{"formula": "BaPbSn₂O₆", "sg": "P4/mmm, no. 123", "xc": "DFT-HSE06", "computed smallest direct gap [eV]": 3.631}
{"formula": "GaAlBN₃", "sg": "P3m1, no. 156", "xc": "DFT-HSE06", "computed smallest direct gap [eV]": 4.752}
{"formula": "ScIn2GaO6", "sg": "P-6m2", "xc": "HSEsol", "computed smallest direct gap [eV]": 3.257}
{"formula": "ordered AlSb₀.₂₅As₀.₇₅", "sg": "P4̄3m, no. 215", "xc": "DFT-PBEsol", "computed smallest direct gap [eV]": 0.718}
{"formula": "In4TeSe2S", "sg": "P3m1", "xc": "GW (G₀W₀@PBE)", "computed smallest direct gap [eV]": 0.795}
{"formula": "BaTiTe₂H₂", "sg": "Pmm2, no. 25", "xc": "DFT-PBE", "computed smallest direct gap [eV]": 0.284}
{"formula": "aluminium arsenide", "xc": "HSE06@PBE", "computed smallest direct gap [eV]": 2.538, "expt.": "smallest direct gap 3.0 eV (approximate)"}
{"formula": "Ba₂PbHf₃O₉", "sg": "P4/mmm, no. 123", "xc": "HSE06@PBE", "computed smallest direct gap [eV]": 4.787}
{"formula": "Cs2LiBiBr6", "sg": "P4/mmm", "xc": "HSE06@PBE", "computed smallest direct gap [eV]": 1.722}
{"formula": "Li2TaNbO6", "sg": "R3", "xc": "PBE+U", "computed smallest direct gap [eV]": 3.420}
{"formula": "barium disulfide", "sg": "Cmcm, no. 63", "xc": "DFT-PBE", "computed smallest direct gap [eV]": 1.838}
{"formula": "ScCuS₂", "sg": "P3m1, no. 156", "case": "under uniaxial strain of -0.8% in the [0001] direction", "xc": "GW (G₀W₀@LDA)", "computed smallest direct gap [eV]": 2.637, "expt.": "unstrained ScCuS2 (P3m1): smallest direct gap 2.3 eV (optical absorption)"}